{"compound": "RbBe2BO3F2", "space_group": "R32", "system": "neutral V_F center, 36-atom cell", "method": "PBE", "total spin magnetic moment of the cell [Bohr magnetons]": 1, "maximum spin magnetic moment on a single atom [Bohr magnetons]": 0.048}
{"compound": "Sc4YN5", "space_group": "C2/m", "system": "(100) surface, 18.8 Å film", "method": "HSE06", "ionization potential [eV]": 4.28}
{"compound": "CsRbSnI6", "space_group": "F-43m", "method": "PBEsol", "calculated density [g/cm3]": 4.784, "avg. NN distance rNN [Å]": 3.136, "unit cell dimension a [Å]": 11.51, "Cs–neighbour distance averaged over the 12 closest atoms [Å]": 4.070, "Rb–neighbour distance averaged over the 12 closest atoms [Å]": 4.070}
{"compound": "ScCuTe2", "space_group": "P3m1", "system": "(11-20) surface, 8.5 Å film", "method": "PBE", "calculated lowest direct bandgap [eV]": 1.045}
{"compound": "GaAl3PSb2As", "space_group": "Pm", "method": "PET-MAD-S 1.6 (machine-learned potential)", "Hill-averaged shear modulus GH [GPa]": 33.42, "Young's modulus (Voigt–Reuss–Hill average) [GPa]": 84.80, "highest Gamma-point phonon wavenumber of the calculated cell [cm-1]": 398.2, "energy relative to the composition-weighted average of GaAl3PSb3 and GaAl3PAs3 in their Amm2 forms [meV/atom]": 19.46}
{"compound": "LaY3O6", "space_group": "P3m1", "method": "PBEsol", "calculated E_gap [eV]": 3.99}
{"compound": "Zn3TeO6", "space_group": "R3", "system": "neutral V_Zn center (site 1 of 3), 40-atom cell, from the pure elements", "method": "r2SCAN", "ΔEf [eV]": 6.19}
{"compound": "Hg", "system": "thin film exposing the (001) face, about 8 Å thick, with In for the outermost Hg", "method": "r2SCAN", "workfunction [eV]": 3.75}
{"compound": "SbSeI", "space_group": "Pnma", "method": "SevenNet-0+D3(BJ) (machine-learned potential)", "formation energy per atom [eV per atom]": -0.49, "experiment": "formation enthalpy = -77.31 kJ/mol (powder, 298 K, electromotive force)"}
{"compound": "LaAu(010) slab", "space_group": "Cmcm", "system": "17.0 Å film", "method": "SevenNet-0 (machine-learned potential)", "surface formation energy [J/m2]": 0.39}
{"compound": "YbMg2Sb2(0001) slab", "space_group": "P-3m1", "system": "14.8 Å film", "method": "PBEsol", "avg. NN distance rNN [Å]": 2.873, "vertical distance between the film's topmost and bottommost nuclei [Å]": 12.38, "minimum nearest-neighbour distance [Å]": 2.748}
{"compound": "HfSi2N4", "space_group": "Pm", "method": "PBE", "Hf–neighbour distance averaged over the 4 closest atoms [Å]": 2.016}
{"compound": "Na3Cl2Br(110) slab", "space_group": "I4/mmm", "system": "5.7 Å film", "method": "r2SCAN+D3(BJ)", "ionization potential [eV]": 7.00}
{"compound": "ZrTiSi2(100) slab", "space_group": "Pmn2_1", "system": "5.5 Å film", "method": "PBEsol", "avg. NN distance rNN [Å]": 2.484, "vertical distance between the film's topmost and bottommost nuclei [Å]": 3.884, "minimum nearest-neighbour distance [Å]": 2.382}
{"compound": "Ga4AlP2As3(100) slab", "space_group": "I-4m2", "system": "5.9 Å film", "method": "PBE", "EA [eV]": 4.94}
{"compound": "KCu3O2", "space_group": "R-3m", "system": "neutral Cu interstitial, 24-atom cell, from the pure elements", "method": "MACE-MPA-0 (machine-learned potential)", "ΔEf [eV]": 0.47}
{"compound": "zinc-blende SnC(110) slab", "system": "8.9 Å film, hydrogen-capped", "method": "PBE+D3(BJ)", "ionization potential [eV]": 4.52}
{"compound": "Al2AsBi(11-20) slab", "space_group": "R3m", "system": "4.2 Å film", "method": "PBE+D3", "ionization potential [eV]": 4.91}
{"compound": "In2GaAlP4(010) slab", "space_group": "Cm", "system": "4.0 Å film", "method": "PBEsol", "surface formation energy [J/m2]": 0.59}
{"compound": "NaGa4(100) slab", "space_group": "I4/mmm", "system": "8.4 Å film", "method": "rev-vdW-DF2", "remark": "doubtful", "N(E) within ~0.2 eV of EF [states/eV per atom]": 0.425}
{"compound": "SnPS3", "space_group": "R-3", "system": "Ga_Sn center, 1 in 6", "method": "r2SCAN+rVV10", "calculated largest spacing between adjacent energy levels near the Fermi level [eV]": 0.636, "calculated energy of the lowest unoccupied state relative to the highest occupied state [eV]": 0.042}
{"compound": "Ga3Te4", "space_group": "I4_1/amd", "method": "LDA", "N(E) within ~0.4 eV of EF [states/eV per atom]": 0.296}
{"compound": "AlTaTe4", "space_group": "P2/m", "system": "freestanding sheet, 1 layer", "method": "LDA (VWN)", "calculated E_gap [eV]": 0.00}
{"compound": "wurtzite MgTe", "space_group": "P63mc", "system": "(10-10) surface, 4.0 Å film", "method": "r2SCAN", "surface formation energy [J/m2]": 0.30}